DFT results

- BaTa2Se6 (P-31m): r2SCAN lowest optical phonon at the zone centre (negative if imaginary) -59.03 cm⁻¹
- Se6Sn2Ti (R-3, No. 148): rVV10 (remark: doubtful: it relaxed to a cell whose proportions differ from the given one's by over 8%) theoretical band gap 0.0 eV
- strontium disilicide (P-3m1, No. 164): PET-OMat-S (machine-learned potential) volume 24 Å³ per atom [experiment: SrSi2 (P4332): volume 23.04 Å³/atom (diffraction)]
- CGeSi2 (P-4m2, No. 115), external pressure of 7.5 GPa: r2SCAN lattice constant a 3.382 Å, lattice constant c 4.990 Å, density 4.096 g/cm³, mean distance to the nearest neighbour 2.034 Å, shortest distance from Si to its first shell of neighbours 1.955 Å, longest distance from Si to its first shell of neighbours 1.955 Å
- F6NiRh (R-3, No. 148): PBEsol lowest optical phonon at the zone centre (negative if imaginary) 140.9 cm⁻¹
- MgZnP (C2/m): PBEsol volume 18 Å³ per atom
- CdHg2BeS4 (Cm): PBEsol hole mass (harmonic mean over directions) 0.232 m_e
- Cd5MgS4Te2 (Pmm2, No. 25): HSE06 theoretical band gap 1.6 eV
- Mo4S7Se (Cm, No. 8): rVV10 bulk modulus 56 GPa
- HfPt2Zn (P4/mmm, No. 123): r2SCAN+SOC (remark: doubtful) mean Fermi velocity 4.522 10⁵ m/s
- GeHfO4 (P21/c): r2SCAN+D3(BJ)-ATM hole mass (harmonic mean over directions) 1.910 m_e
- CdGeS4SnZn (Pm, No. 6): PBEsol mean electron mass 0.46 electron masses